DFT results

cubic ZrTc4Ge3 (space group Im-3m)
functional: linear response in r²SCAN
dimensionless e-ph coupling constant: 0.47

hexagonal NbAl3B8 (space group P6/mmm)
functional: linear response in r²SCAN
dimensionless e-ph coupling constant: 0.50

La2YMg2 (space group I4/mmm)
functional: linear response in PBEsol
dimensionless e-ph coupling constant: 0.75

cubic ZrNb7 (space group Im-3m)
functional: linear response in PBEsol
dimensionless e-ph coupling constant: 1.54

Ti6PtPb (space group Pm-3)
functional: linear response in PBEsol
dimensionless e-ph coupling constant: 0.70

hexagonal NbTcSi (space group P-62m)
functional: linear response in PBEsol
dimensionless e-ph coupling constant: 0.98

tetragonal LiNb2Pd (space group P4/nmm), spin-orbit: if heavy
functional: linear response in r²SCAN
dimensionless e-ph coupling constant: 0.69

tetragonal MgInSe2 (space group P4/mmm)
functional: linear response in r²SCAN
dimensionless e-ph coupling constant: 0.68

rhombohedral YB (space group R-3m)
functional: linear response in r²SCAN
dimensionless e-ph coupling constant: 0.65

tetragonal ordered Hf0.5Zr0.5N (space group I41/amd)
functional: linear response in r²SCAN
dimensionless e-ph coupling constant: 0.86

ZrNbC2 (space group R-3m), spin-orbit: if heavy
functional: linear response in r²SCAN
dimensionless e-ph coupling constant: 0.64

tetragonal Zr5N4 (space group I4/m)
functional: linear response in r²SCAN
dimensionless e-ph coupling constant: 0.81

tetragonal Si2B (space group I41/amd), spin-orbit: if heavy
functional: linear response in r²SCAN
dimensionless e-ph coupling constant: 0.42

Sc3SeS2 (space group P-3m1)
functional: linear response in r²SCAN
dimensionless e-ph coupling constant: 0.83

trigonal Ti3Nb2C3N2 (space group P-3m1)
functional: linear response in r²SCAN
dimensionless e-ph coupling constant: 0.76

Sc7S8 (space group Fm-3m), spin-orbit: if heavy
functional: linear response in r²SCAN
dimensionless e-ph coupling constant: 0.41

Y2NbRu2 (space group Fdd2)
functional: linear response in r²SCAN
dimensionless e-ph coupling constant: 0.89

trigonal Ca2ZnC6 (space group P-3m1), spin-orbit: if heavy
functional: linear response in r²SCAN
dimensionless e-ph coupling constant: 0.37

hexagonal Ca4ZnSi7 (space group P-6m2)
functional: linear response in PBEsol
dimensionless e-ph coupling constant: 0.79

Bi2Ta3S6 (space group P63/mcm)
functional: linear response in r²SCAN
dimensionless e-ph coupling constant: 0.55

Zn3GaAl3 (space group R-3), spin-orbit: if heavy
functional: linear response in r²SCAN
dimensionless e-ph coupling constant: 0.58

rhombohedral LiPdH3 (space group R-3c), spin-orbit: if heavy
functional: linear response in r²SCAN
dimensionless e-ph coupling constant: 0.52

rhombohedral NbB2 (space group R-3m)
functional: linear response in r²SCAN
dimensionless e-ph coupling constant: 0.13
experimental value: NbB2 (P6/mmm): electron–phonon coupling constant 0.36 (polycrystal, by McMillan's formula, McMillan formula from calorimetric Tc and Debye temperature)

orthorhombic Zr4Nb4Ni (space group Cmcm), spin-orbit: if heavy
functional: linear response in r²SCAN
dimensionless e-ph coupling constant: 1.03

NaC6 (space group P2/m), spin-orbit: if heavy
functional: linear response in r²SCAN
dimensionless e-ph coupling constant: 1.01

trigonal V2Mo (space group P-3m1), spin-orbit: if heavy
functional: linear response in r²SCAN
dimensionless e-ph coupling constant: 0.57

cubic Nb6InSi (space group F4132)
functional: linear response in PBEsol
dimensionless e-ph coupling constant: 1.71

orthorhombic Li2PdH3 (space group Immm)
functional: linear response in PBEsol
dimensionless e-ph coupling constant: 0.70

orthorhombic Na2Pt3Pb5 (space group Cmc21)
functional: linear response in r²SCAN
dimensionless e-ph coupling constant: 0.74

ScBe2B (space group Cmcm), spin-orbit: if heavy
functional: linear response in r²SCAN
dimensionless e-ph coupling constant: 0.46

monoclinic LiSc2O3 (space group C2/m), spin-orbit: if heavy
functional: linear response in r²SCAN
dimensionless e-ph coupling constant: 0.80

tetragonal Mo2TcSi (space group P42/mmc), spin-orbit: if heavy
functional: linear response in r²SCAN
dimensionless e-ph coupling constant: 0.59